Calculated properties

With HSE06, we obtain for CO2 (I-42d) a mean atomic volume of 7.5 A^3/atom. Experiment gives CO2 (Pa-3) a volume of 14.82 Å³/atom (150 K, diffraction).